First-principles data

According to PBEsol+D3(BJ)-ATM, neutral interstitial nitrogen (N_i) in neptunium trihydride [P-3m1] (48-atom cell) has a DOS near EF (about ±0.4 eV) of 1.076 states/eV per atom, a total spin moment per cell of 0.002 Bohr magnetons and a maximum local spin moment of 2.732 Bohr magnetons. According to HSE06 hybrid DFT, orthorhombic lanthanum gallium oxide has a calculated maximum gap around the Fermi energy of 5.454 eV and a calculated energy gap between occupied and unoccupied states of 5.454 eV. In experiments on LaGaO3 (Pnma), the band gap is 4.4 eV. According to rMS-RPBEl, zirconium substituting for strontium (Zr_Sr) in distrontium stannate [Cmce] (1 in 8) (remark: doubtful: it includes the strain energy of another functional's geometry) has a ΔE_sub of 0.14 eV. At the r2SCAN meta-GGA level, a neutral native calcium interstitial (Ca_i) in CaZn [Cmcm] (24-atom cell, Ca-rich) shows an E_form of 1.84 eV. According to DFT (PBEsol), iridium substituting for rhodium (Ir_Rh) in Mn3Rh2Se8 [C2/m] (1 in 4) (remark: not the ground state) has a DOS near EF (about ±0.4 eV) of 0.477 states/eV per atom, a DOS spin polarization near EF of -12.52 %, a total spin moment per cell of 21.73 Bohr magnetons and a maximum local spin moment of 4.145 Bohr magnetons. At the DFT (PBEsol) level, the (110) surface of Hf2NbCN2 [I4mm] (4.5 Å film) shows a WF of 2.84 eV. At the r²SCAN+rVV10 level, a neutral native bismuth interstitial (Bi_i) in FeBi2F8 [C2/m] (33-atom cell, from the pure elements) (remark: doubtful: it includes the strain energy of another functional's geometry) shows an E_form of 2.81 eV. According to HSE06 hybrid DFT, TiAl7 [C2/m] has a DOS near EF (about ±0.4 eV) of 0.400 states/eV per atom. At the HSE06+D3 level, a two-dimensional (2D) nanosheet of ordered Hf0.4Zr0.4Ti0.2Se2 [Cm] (2 layers) shows a valence band maximum below the vacuum level of 5.95 eV. At the DFT-LDA level, the (001) surface of NiAuSn3 [P21/c] (8.4 Å film) shows a WF of 4.39 eV. According to HSE12, the (110) facet of Cs2AgRhF6 [Fm-3m] (12.4 Å film) has a calculated VBM–CBM gap of 3.78 eV. At the OFR2 level, iron substituting for ruthenium (Fe_Ru) in Ru2Co3Cu5 [P-6m2] (25% Fe) (remark: doubtful) shows a DOS near EF (about ±0.4 eV) of 0.754 states/eV per atom, a DOS spin polarization near EF of -21.78 %, a total spin moment per cell of 9.122 Bohr magnetons and a maximum local spin moment of 2.620 Bohr magnetons.